Simulation summary

Crystal & Space group & System & Method & Result & experiment \\
\hline
hexagonal C1 N1 Ru1 W1 & P-6m2, No. 187 & under an applied pressure of 6 GPa & GGA-PBEsol & unit-cell edge length a 2.856 Å; cell parameter along the c axis 11.15 Å; ρ_calc 13.11 g/cm^3; average distance from each atom to its closest neighbor 2.132 Å; shortest W–neighbor distance in the first coordination shell 2.109 Å; first-shell W bond distance (max.) 2.168 Å & - \\
tetragonal Bi2 Ge1 Te4 & I-4m2, No. 119 & - & GGA-PBE & unit-cell edge length a 6.242 Å; cell parameter along the c axis 12.29 Å; ρ_calc 6.945 g/cm^3; average distance from each atom to its closest neighbor 3.062 Å & Bi2 Ge1 Te4 (trigonal, R-3m): density = 7.512 g/cm³ (calculated from X-ray cell) \\
trigonal Al3 As2 Sb1 & P3m1, No. 156 & - & GGA-PBEsol & unit-cell edge length a 4.119 Å; cell parameter along the c axis 20.38 Å; ρ_calc 3.909 g/cm^3; average distance from each atom to its closest neighbor 2.505 Å; shortest As–neighbor distance in the first coordination shell 2.469 Å; first-shell As bond distance (max.) 2.502 Å & - \\
rhombohedral Bi1 Fe2 O6 Ti1 & R3, No. 146 & uniaxial strain ε = -0.8% along [0001] & GGA-PBEsol & unit-cell edge length a 5.280 Å; cell parameter along the c axis 13.94 Å; ρ_calc 6.872 g/cm^3; average distance from each atom to its closest neighbor 1.985 Å; shortest Fe–neighbor distance in the first coordination shell 1.951 Å; first-shell Fe bond distance (max.) 2.149 Å & - \\
rhombohedral Eu2 Mo2 Ni15 & R-3m, No. 166 & - & PBE+U & unit-cell edge length a 8.436 Å; cell parameter along the c axis 12.36 Å & - \\
orthorhombic Al1 F5 Ta1 & Immm, No. 71 & +3% isotropic strain within the (001) plane & PBE+D3(BJ) & unit-cell edge length a 3.492 Å; b-axis length 7.357 Å; cell parameter along the c axis 7.769 Å; ρ_calc 5.041 g/cm^3; average distance from each atom to its closest neighbor 1.845 Å; shortest Al–neighbor distance in the first coordination shell 1.746 Å & - \\
hexagonal Mo1 Nb1 S4 & P-6m2, No. 187 & under an applied pressure of 0.5 GPa & PBE+D3(BJ) & unit-cell edge length a 3.220 Å; cell parameter along the c axis 11.90 Å; ρ_calc 4.927 g/cm^3; average distance from each atom to its closest neighbor 2.431 Å; average distance from the Nb site to its 6 nearest neighbors 2.449 Å & - \\
trigonal Ca1 Cu1 F6 Ni1 & P-31c, No. 163 & - & PBE+U & unit-cell edge length a 5.271 Å; cell parameter along the c axis 9.887 Å & - \\
Mn8Pd4B & Fd-3m & - & GGA-PBE & unit-cell edge length a 11.78 Å & - \\
hcp Zn & P63/mmc, No. 194 & uniaxial strain ε = +2% along [0001] & GGA-PBEsol & unit-cell edge length a 2.605 Å; cell parameter along the c axis 4.893 Å; ρ_calc 7.552 g/cm^3; average distance from each atom to its closest neighbor 2.605 Å; shortest Zn–neighbor distance in the first coordination shell 2.605 Å; first-shell Zn bond distance (max.) 2.872 Å & unstrained Zn (hcp, P63/mmc): a = 2.665, c = 4.947 Å (298 K), density = 7.14 g/cm³ (293 K) \\
monoclinic Cu1 Li1 O6 V2 & C2/c, No. 15 & - & PBE+U & unit-cell edge length a 11.16 Å; b-axis length 11.97 Å; cell parameter along the c axis 5.732 Å; ∠(a, c) of the conventional cell 120.6 deg & - \\
trigonal F3 Lu1 & P-3m1, No. 164 & +2.4% isotropic strain within the (0001) plane & GGA-PBE & unit-cell edge length a 3.966 Å; ρ_calc 6.672 g/cm^3; average distance from each atom to its closest neighbor 2.221 Å; first-shell F bond distance (max.) 2.415 Å; ε_zz (z normal to the (0001) plane) -0.305 % & unstrained F3 Lu1 (Pnma): density = 8.44 g/cm³ \\
tetragonal As2 O1 Sr4 & I4/mmm, No. 139 & - & GGA-PBE & unit-cell edge length a 4.883 Å; cell parameter along the c axis 16.45 Å; ρ_calc 4.370 g/cm^3; average distance from each atom to its closest neighbor 2.757 Å & a = 4.831 Å \\
rhombohedral Al1 As1 Ga4 P4 & R3m, No. 160 & - & GGA-PBEsol & unit-cell edge length a 3.880 Å; cell parameter along the c axis 47.52 Å; ρ_calc 4.057 g/cm^3; average distance from each atom to its closest neighbor 2.365 Å & - \\
HfWO4 & P21 & +3.6% uniaxial strain along [100] & r²SCAN & unit-cell edge length a 5.212 Å; b-axis length 4.961 Å; cell parameter along the c axis 5.261 Å; ρ_calc 10.69 g/cm^3; average distance from each atom to its closest neighbor 2.063 Å; shortest W–neighbor distance in the first coordination shell 2.022 Å & - \\
monoclinic B1 C1 Co2 Fe2 & Pm, No. 6 & uniaxial strain ε = +1.5% along [100] & GGA-PBEsol & unit-cell edge length a 4.421 Å; b-axis length 2.827 Å; cell parameter along the c axis 4.436 Å; ρ_calc 7.561 g/cm^3; average distance from each atom to its closest neighbor 1.889 Å; shortest C–neighbor distance in the first coordination shell 1.865 Å & - \\
rutile MoO2 & P42/mnm, No. 136 & - & GGA-PBEsol & unit-cell edge length a 4.620 Å; cell parameter along the c axis 3.162 Å; ρ_calc 6.296 g/cm^3; average distance from each atom to its closest neighbor 1.992 Å & a = 4.847, c = 2.814 Å (diffraction); MoO2 (rutile-type): density = 6.47 g/cm³ \\
Hf2Ti2VN5 & R-3m & - & GGA-PBE & unit-cell edge length a 3.083 Å; cell parameter along the c axis 37.47 Å; ρ_calc 9.268 g/cm^3; average distance from each atom to its closest neighbor 2.164 Å; shortest N–neighbor distance in the first coordination shell 2.120 Å; first-shell N bond distance (max.) 2.236 Å & - \\
tetragonal Mg1 O2 Zn1 & P-4m2, No. 115 & -1% isotropic strain within the (001) plane & GGA-PBE & unit-cell edge length a 3.251 Å; cell parameter along the c axis 4.618 Å; ρ_calc 4.139 g/cm^3; average distance from each atom to its closest neighbor 1.987 Å; shortest O–neighbor distance in the first coordination shell 1.980 Å; first-shell O bond distance (max.) 2.008 Å & - \\
rhombohedral C4 Nb3 Zr1 & R-3m, No. 166 & +1% isotropic strain within the (0001) plane & GGA-PBEsol & unit-cell edge length a 3.211 Å; cell parameter along the c axis 30.99 Å; ρ_calc 7.527 g/cm^3; average distance from each atom to its closest neighbor 2.250 Å; shortest Nb–neighbor distance in the first coordination shell 2.241 Å; first-shell Nb bond distance (max.) 2.245 Å & - \\
tetragonal Fe1 Mn1 Ni3 Pd3 & P-4m2, No. 115 & +2% isotropic strain within the (001) plane & GGA-PBEsol & unit-cell edge length a 3.753 Å; cell parameter along the c axis 7.231 Å; ρ_calc 9.884 g/cm^3; average distance from each atom to its closest neighbor 2.558 Å; shortest Pd–neighbor distance in the first coordination shell 2.538 Å; first-shell Pd bond distance (max.) 2.694 Å & - \\
rhombohedral Cd1 Hg1 S1 Te1 & R3m, No. 160 & - & GGA-PBEsol & unit-cell edge length a 4.358 Å; cell parameter along the c axis 21.46 Å; ρ_calc 6.669 g/cm^3; average distance from each atom to its closest neighbor 2.613 Å; shortest Te–neighbor distance in the first coordination shell 2.763 Å; first-shell Te bond distance (max.) 2.811 Å & - \\
Pt3NiGe2Si2 & Pm & +1.2% uniaxial strain along [001] & GGA-PBEsol & unit-cell edge length a 5.502 Å; b-axis length 7.154 Å; cell parameter along the c axis 6.063 Å; ρ_calc 11.76 g/cm^3; average distance from each atom to its closest neighbor 2.404 Å; shortest Si–neighbor distance in the first coordination shell 2.347 Å & - \\
cubic In1 O1 Pr3 & Pm-3m, No. 221 & - & GGA-PBEsol & unit-cell edge length a 4.831 Å; ρ_calc 8.150 g/cm^3; average distance from each atom to its closest neighbor 2.616 Å & a = 4.96 Å (X-ray powder diffraction) \\